Calculated properties

* Hg1 Li2 Se4 Si1 (space group #82): r²SCAN+rVV10 net magnetic moment 0.0 μB/atom
* Mg2 Mn1 O8 Ti3 (space group #198), double counting: following, bands: pbesol, kelvin: 600: PBEsol+DMFT at 600 K resistivity's change with a tenth of the assumed scattering rate 28 %, paramagnet's power factor at 600 K by DMFT 1.9 μW/(cm K²), paramagnet's electronic thermal conductivity at 600 K by DMFT 1.0 W/(m K)
* Ge2 Ir1 Pt1 Ta1 Ti1 (space group #25), temperature: 300: DFT-r2SCAN lattice thermal conductivity in its best direction at 300 K by the Boltzmann equation in r2SCAN 24.30 W/(m K), mean lattice thermal conductivity with one isotope of each element at 300 K by the Boltzmann equation in r2SCAN 23.51 W/(m K), share of the heat-carrying phonons' scattering that is by four-phonon collisions at 300 K by the Boltzmann equation in r2SCAN 2.8 %, free path beyond which half of the heat is carried at 300 K by the Boltzmann equation in r2SCAN 107.8 nm, lattice thermal conductivity along a at 300 K by the Boltzmann equation in r2SCAN 24.02 W/(m K), lattice thermal conductivity along b at 300 K by the Boltzmann equation in r2SCAN 24.30 W/(m K)
* delta-TaN (space group #225): r²SCAN, for the best-conducting or the mean polarisation (remark: above a zero of ε1 at 4.35 eV that is too damped to count) energy of the lowest plasmon for the best-conducting or the mean polarisation 17.70 eV
* Cu1 Gd3 O6 (space group #2): r²SCAN+U calculated band gap 0.9 eV
* Bi2 Sb1 Te3 (space group #164): DFT-r2SCAN density 7.24 g/cm³, energy above competing phases 59 meV/atom, cohesive energy 2.48 eV/atom, states at Fermi level 0.027 per eV per atom
* Tl2Pt3S4 (space group Fddd): DFT-r2SCAN density 8.94 g/cm³, energy above competing phases 79 meV/atom, cohesive energy 4.12 eV/atom
* Ba1 Bi3 Ca2 (space group #189): rev-vdW-DF2 net magnetic moment 0.0 μB/atom
* F1 O2 W1 (space group #152): DFT-r2SCAN formation energy -2.5 eV/atom
* Cu1 Mo1 O4 (space group #14): r²SCAN+U shear modulus 19 GPa, Young's modulus 45 GPa
* α-Zr₅Si₄, (100) surface: DFT-r2SCAN work function 4.0 eV
* Bi1 Ca1 Pt1 (space group #216): r²SCAN, from the optical spectrum plasma energy of the free electrons 4.49 eV
* ordered In₀.₄Al₀.₆As (space group #36): r²SCANh calculated least direct gap 2.08 eV, calculated band gap with spin-orbit coupling 1.98 eV, density 4.60 g/cm³, energy above competing phases 8 meV/atom
* Hf1 S6 Tb3 (space group #58): the Hubbard-I limit (on PBEsol, with multiplets scaled to measurement) f ion's valence in the Hubbard-I limit 3, energy to bring an electron from the filled bands into the f shell, in the Hubbard-I limit 4.3 eV
* Br2 Ca3 O4 Si1 (space group #2): r²SCAN+rVV10 bulk modulus 58 GPa
* Co3 Mn7 O11 (space group #4): r²SCAN+U largest atomic moment 4.01 μB, magnetisation 0.00 T, lead of parallel spins over the best other order -106 meV per magnetic atom
* C2 Ni1 Sc1 (space group #129), (110) surface, non-spin-polarized: DFT-r2SCAN work function 3.6 eV
* K3 O3 Tm1 (space group #12): DFT-HSE06 (remark: 4f levels left out) calculated band gap 3.6 eV
* Al2 Ga3 Mn2 Ni8 Si1 (space group #166), (112̄0) surface: DFT-r2SCAN work function 4.8 eV
* Ba3 O5 Si1 (space group #140): DFT-r2SCAN calculated band gap 4.0 eV
* Ba1 Ca2 P2 (space group #164): Boltzmann equation in r²SCAN+rVV10 share of the lattice thermal conductivity that is tunnelling between modes at 300 K by the Boltzmann equation in r2SCAN 2.29 %, ratio of the best direction's lattice thermal conductivity to the worst's at 300 K by the Boltzmann equation in r2SCAN 1.28, lattice thermal conductivity in its worst direction at 300 K by the Boltzmann equation in r2SCAN 3.55 W/(m K), mean width of the phonons, as a share of their frequency, at 300 K by the Boltzmann equation in r2SCAN 1.55 %, mean lattice thermal conductivity at 300 K by the Boltzmann equation in r2SCAN 4.21 W/(m K), mean lattice thermal conductivity in r2SCAN with dispersion forces at 300 K in grains of 50 nm 2.3 W/(m K)
* B1 H2 N1 O1 (space group #19), (130) surface: r²SCAN+rVV10 surface energy 0.2 J/m2
* C15 MgCu₂, wavelength: 800, thickness: 10: PBEsol, for the best-conducting or the mean polarisation energy of the lowest plasmon for the best-conducting or the mean polarisation 11.22 eV
* Cs15RbSn8Br12Cl36 (space group Pmm2): DFT-r2SCAN net magnetic moment 0.0 μB/atom
* Ni5 Si3 (space group #15), (311) surface, non-spin-polarized: DFT-r2SCAN surface energy 2.1 J/m2
* Cs4 Sb2 Zn1 (space group #166): r²SCAN+rVV10 shear modulus 5 GPa, Young's modulus 12 GPa
* Ir2 Rh1 (space group #12): DFT-HSE06 calculated band gap 0.0 eV
* Mo2SiSe2S4 (space group P3m1): r²SCAN+rVV10 lattice thermal conductivity in its best direction at 300 K by the Boltzmann equation in r2SCAN 57.07 W/(m K)
* Al2 As4 Be1 Si1 (space group #121): TASK calculated excess of the least direct gap over the band gap in TASK 0.00 eV
* Ba3 O10 Ru2 (space group #143): DFT-r2SCAN formation energy -1.8 eV/atom
* Hf1 Lu4 O8 (space group #63): DFT-r2SCAN volume 15 Å³/atom
* fergusonite YNbO₄ (space group #15): DFT-r2SCAN net magnetic moment 0.0 μB/atom